r²SCAN predicts that Ti_Zr in ReZrSi in P31m, #157 (1 in every 9 substituted) has a N(E) within ~0.4 eV of E_F of 0.248 states/eV per atom.
r²SCAN predicts that the indium(III) phosphide (1 1 0) surface (d_slab = 12.6 Å) has an ionization potential (IP) of 5.42 eV. Experiment gives it an ionisation energy of 5.85 eV ((110) face, photoemission).